DFT results

W3Cr2 (space group P4/mmm), (101) surface, 11.9 Å film | DFT (PBEsol) | net magnetic moment μ: 0.18 μB per atom
Fe2MnNi2Pd, (110)-oriented slab, ~7 Å thick, indexed on the ordered crystal's axes, outermost Mn replaced by Co | DFT (PBEsol) | net magnetic moment μ: 1.62 μB per atom
orthorhombic IrMn3Ti4 (space group Pmmm) | vdW-DF-cx | net magnetic moment μ: 0.12 μB per atom
monoclinic CrF6InSc (space group C2), (100) surface plane, 5.8 Å thick film | r2SCAN+rVV10 | net magnetic moment μ: 0.44 μB per atom
tetragonal Al3Fe2 (space group I4/mmm) | r2SCAN meta-GGA | net magnetic moment μ: 0.01 μB per atom
monoclinic CoNiRu (space group C2/m), (100) surface plane, 20.9 Å thick film | r2SCAN meta-GGA | net magnetic moment μ: 0.99 μB per atom
monoclinic Co3MoPt4W (space group Cm) | TM | net magnetic moment μ: 0.37 μB per atom
V3S4 (space group C2/m) | SOGGA (remark: not the ground state) | net magnetic moment μ: 0.28 μB per atom
rhombohedral Fe2O3 (iron(III) oxide) (space group R-3c) | r2SCAN meta-GGA | net magnetic moment μ: 1.24 μB per atom; vs measured: saturation moment per atom 0.002 μB (α (hematite), in a saturating field, along perpendicular to [111], weak ferromagnetic moment of canted antiferromagnet)
tetragonal GdNbO4 (gadolinium niobate) (space group I41/amd) | BEEF-vdW | net magnetic moment μ: 1.17 μB per atom
TaFePt2 (space group I4/mmm), (100) surface, 5.7 Å film | v2-sregTM | net magnetic moment μ: 0.63 μB per atom
monoclinic Cl5Cr2F2ITl4 (space group C2/m) | DFT (PBEsol) | net magnetic moment μ: 0.56 μB per atom
Fe5CoPt4 (space group Pmmm), (110) surface, 6.5 Å film | r2SCAN meta-GGA (remark: doubtful: this method may have relaxed the cell to another structure than the given one) | net magnetic moment μ: 2.02 μB per atom
triclinic MnSe4Sn (space group P-1) | r2SCAN+rVV10 | net magnetic moment μ: 0.49 μB per atom
tetragonal As2EuRu2 (space group I4/mmm) | DFT (PBEsol) | net magnetic moment μ: 1.37 μB per atom; vs measured: saturation moment per atom 1.352 μB (polycrystal, 2 K, SQUID magnetometry in 10 kOe)
orthorhombic CeLiSn2 (space group Cmcm), (001) surface plane, 6.8 Å thick film | PBEsol+SOC (remark: doubtful: the run may have ended in a false, metastable or unconverged electronic or spin state) | net magnetic moment μ: 0.11 μB per atom